Computed values

When Heusler AlPd₂Hf (Fm-3m, no. 225) is calculated with DFT (LDA), the mean atomic volume is 15.6 Å3/atom.
When ZrAl3 (I4/mmm) is measured, the volume is 17.26 Å³/atom (diffraction). We ran EAM (force field) on cubic zirconium trialuminide and found that its mean atomic volume is 18.4 Å3/atom.
When Cu3Au-type Ir₃Zr ((001) biaxial strain, ε_∥ = +3%, ε_⊥ = 0) is calculated with DFT (LDA), the density of electronic states g(E) within roughly 0.2 eV on either side of the Fermi level is 0.725 states/eV per atom, the average Fermi velocity is 5.017 10⁵ m/s, the strain energy per atom is 53.66 meV per atom and the direction-averaged in-plane stress σ_ip (positive for tension) is 17.80 GPa.
We ran DFT-PBEsol on GaBPSb (P3m1, no. 156) (P = 3 GPa) and found that its volumetric strain is -3.019 %.